Simulation summary

Calculations on RhSn2 in I4/mcm ((001) biaxial strain, ε = +2%) with TM yield a density of states within about 0.2 eV of the Fermi energy of 0.381 states/eV per atom and an average in-plane stress (σ_xx + σ_yy)/2 (tensile > 0) of 5.023 GPa.

With GGA-PBEsol, we obtain for Mo3AlGa2Sb3 in Fmm2 ((100) biaxial strain, ε = -1.6%) a density of states within about 0.2 eV of the Fermi energy of 0.140 states/eV per atom, a strain energy per atom of 10.66 meV/atom and an average in-plane stress (σ_xx + σ_yy)/2 (tensile > 0) of -6.621 GPa.

Calculations on MnCo3 in R-3m with optB86b-vdW yield a density of states within about 0.2 eV of the Fermi energy of 1.723 states/eV per atom, an average band velocity magnitude at E_F of 2.083 10⁵ m/s, a spin polarisation in the vicinity of the Fermi level of -17.56 % and a maximum local spin moment of 1.801 μB. In the lab, Co0.75Mn0.25 (alloy, Fm-3m) shows an ordered moment of 0.6 μB (for Co, average moment).

Calculations on Sc2RuZn2 in I4/mmm with optB88-vdW (remark: doubtful) yield a density of states within about 0.2 eV of the Fermi energy of 0.326 states/eV per atom.

With WC, we obtain for YRhPtPd in Pmmm (keeping the ScRhPtPd lattice) a density of states within about 0.2 eV of the Fermi energy of 0.960 states/eV per atom and an average band velocity magnitude at E_F of 3.716 10⁵ m/s.

With HSE06 hybrid DFT, we obtain for AgCoB in P4/nmm a density of states within about 0.2 eV of the Fermi energy of 0.223 states/eV per atom.

Calculations on Ca4ZnAl in P4/mmm with HSE06 hybrid DFT yield a density of states within about 0.2 eV of the Fermi energy of 0.635 states/eV per atom.

Calculations on Mo2GeSi3 in C2 (keeping the Ti2GeSi3 lattice) with r2SCAN meta-GGA yield a density of states within about 0.2 eV of the Fermi energy of 0.109 states/eV per atom.

With WC, we obtain for TaRuC in P-62m a density of states within about 0.2 eV of the Fermi energy of 0.523 states/eV per atom.

Calculations on AuInTe4 in C2/m ((001) biaxial strain, ε_∥ = +3%, ε_⊥ = 0) with v2-sregTM yield a density of states within about 0.2 eV of the Fermi energy of 0.516 states/eV per atom.

Calculations on CaCo3SnGe in P-6m2 (on the lattice of CaRh3SnGe) with GGA-PBEsol yield a density of states within about 0.2 eV of the Fermi energy of 1.227 states/eV per atom and a maximum local spin moment of 0.219 μB.

With HSE06 hybrid DFT, we obtain for TaSi4C4Sn in P3m1 a density of states within about 0.2 eV of the Fermi energy of 0.262 states/eV per atom.

Calculations on V4CP2N in P-3m1 with WC yield a density of states within about 0.2 eV of the Fermi energy of 0.591 states/eV per atom.

With HSE03+SOC, we obtain for NbRuNiAl in I-4m2 (at 8 GPa) a density of states within about 0.2 eV of the Fermi energy of 0.185 states/eV per atom and an average band velocity magnitude at E_F of 2.722 10⁵ m/s.

With r2SCAN meta-GGA, we obtain for ScRuCoP2 in I-4m2 a density of states within about 0.2 eV of the Fermi energy of 0.408 states/eV per atom, an intraband plasma frequency ω_p (isotropic average) of 4.209 eV, an ab-plane unscreened plasma frequency of 3.612 eV, a Drude ħω_p (c-axis component) of 5.201 eV, a ρ_0λ averaged over transport directions of 13.90 10⁻¹⁶ Ω m² and a resistivity–mean free path product in the basal plane of 17.30 10⁻¹⁶ Ω m².

With MS2, we obtain for Zr3Ga in Pm-3m a density of states within about 0.2 eV of the Fermi energy of 0.711 states/eV per atom and an average band velocity magnitude at E_F of 3.602 10⁵ m/s.

With r2SCAN meta-GGA, we obtain for TiCu4Al3 in I4/mmm a density of states within about 0.2 eV of the Fermi energy of 0.488 states/eV per atom.

With SOGGA, we obtain for MnRh2Al3 in P4/mmm a density of states within about 0.2 eV of the Fermi energy of 0.473 states/eV per atom, a spin polarisation in the vicinity of the Fermi level of -62.46 % and a maximum local spin moment of 1.731 μB.

With HSE06 hybrid DFT, we obtain for GaSiSb in P-3m1 (on the lattice of GaGeSb) a density of states within about 0.2 eV of the Fermi energy of 0.030 states/eV per atom.

With DFT-LDA, we obtain for Hf2CS MAX phase a density of states within about 0.2 eV of the Fermi energy of 0.185 states/eV per atom.

With HSE12s, we obtain for HfZn5 in Cmmm a density of states within about 0.2 eV of the Fermi energy of 0.298 states/eV per atom.

Calculations on Hf2ZnN in P63/mmc (at a pressure of 3 GPa) with rev-vdW-DF2 yield a density of states within about 0.2 eV of the Fermi energy of 0.388 states/eV per atom.

With GGA-PBEsol, we obtain for Ba2AgCu in R3m ((11-20) biaxial strain, ε = -2%) a density of states within about 0.2 eV of the Fermi energy of 0.669 states/eV per atom, an average band velocity magnitude at E_F of 3.749 10⁵ m/s, a strain energy per atom of 3.017 meV/atom and an average in-plane stress (σ_xx + σ_yy)/2 (tensile > 0) of -0.662 GPa.

With HSE06 hybrid DFT, we obtain for LaPtSi3 in I4mm (keeping the LaPtGe3 lattice) a density of states within about 0.2 eV of the Fermi energy of 0.220 states/eV per atom.

Calculations on BaAgSi3 in I4mm with HSE06 hybrid DFT yield a density of states within about 0.2 eV of the Fermi energy of 0.180 states/eV per atom.

Calculations on ScZrRuCo in F-43m with r2SCAN+SOC (remark: doubtful: a missing or small moment may come from starting with too little spin, or none) yield a density of states within about 0.2 eV of the Fermi energy of 0.436 states/eV per atom.

With DFT-LDA, we obtain for VSTe in P-6m2 a density of states within about 0.2 eV of the Fermi energy of 1.030 states/eV per atom, a spin polarisation in the vicinity of the Fermi level of -8.62 % and a maximum local spin moment of 0.514 μB.

With HSE06 hybrid DFT, we obtain for Al5Ga in Cmmm a density of states within about 0.2 eV of the Fermi energy of 0.338 states/eV per atom.

Calculations on Ta5Ru in C2/m with DFT-LDA yield a density of states within about 0.2 eV of the Fermi energy of 0.684 states/eV per atom.

With HSE06 hybrid DFT, we obtain for Ba3GaO in Pm-3m (keeping the Ca3GaO lattice) a density of states within about 0.2 eV of the Fermi energy of 0.661 states/eV per atom.

Calculations on LaZnGa in P63/mmc with HSEsol yield a density of states within about 0.2 eV of the Fermi energy of 0.350 states/eV per atom.

Calculations on Sb3Ga2As5 in R3m with MGGAC yield a density of states within about 0.2 eV of the Fermi energy of 0.179 states/eV per atom.